At the r2SCAN level, Lu2Ge2O7 (space group C2/m) shows an energy of formation of -2.8 eV per atom.
At the r2SCAN+rVV10 level, trigonal NiCu2 (space group P-3m1, No. 164) shows a volume of 11 Å³ per atom.
At the r2SCAN level, triclinic Bi8In3Nb4MoO28 (space group P1, No. 1) shows a shear modulus of 52 GPa and a Young's modulus of 131 GPa.
At the r2SCAN+rVV10 level, trigonal BiGeTe3 (space group P-31m, No. 162) shows an energy of formation of -0.2 eV per atom.
According to r2SCAN+rVV10, a (10-14)-oriented surface of ecandrewsite (zinc metatitanate) (against: water) has a semilocal ionisation energy of 7.53 eV and a semilocal electron affinity of 4.06 eV.
According to G0W0@r2SCAN, monoclinic Mg5ZnO6 (space group C2/m, No. 12) (atoms: as cut) has a theoretical band gap by G0W0 of 6.78 eV.
At the r2SCAN level, a (001)-oriented surface of tetragonal NbMoN (space group P4/nmm, No. 129) shows a surface energy of 1.4 J/m².
At the r2SCAN level, a (-112)-oriented surface of triclinic Hf3ZrO8 (space group P-1, No. 2) shows a surface energy of 1.4 J/m².
According to r2SCAN, orthorhombic Ti5GeSi2 (space group Cmcm, No. 63) has a density of 4.91 g/cm³, an energy above competing phases of -2 meV/atom, a cohesive energy of 5.37 eV/atom and a states at Fermi level of 0.50 per eV per atom.
At the r2SCAN level, orthorhombic La8TiIr24Ga15 (space group Cmm2, No. 35) shows a bulk modulus of 183 GPa.
According to r2SCANh, monoclinic Ba7SrSn12O32 (space group Cm, No. 8) has an energy of formation of -2.3 eV per atom.
According to a hybrid's calculation of manganese's light (HSE06 ΔSCF on r2SCAN+U's structure, scaled to measurement), monoclinic LiCaGaN2 (space group P21/c, No. 14) has an energy of Mn²⁺'s emission of 1.97 eV.
According to r2SCAN+rVV10, triclinic Hg8Zn3TiTe12 (space group P1, No. 1) has an energy of formation of -0.3 eV per atom.
According to r2SCAN+rVV10, NiPd2Te2 (space group Ibam) has a net moment of 0.0 μB per atom.
According to r2SCAN+U, alpha-sodium ferrite (space group R-3m, No. 166) has a volume of 11 Å³ per atom. In experiments on NaFeO2 (Pna21), the volume is 13.60 Å³/atom (diffraction).
At the r2SCAN level, Co2VSn (space group Fm-3m) (no spin) shows a volume of 13 Å³ per atom. Experiment gives Co2VSn (Fm-3m) a volume of 13.37 Å³/atom (diffraction).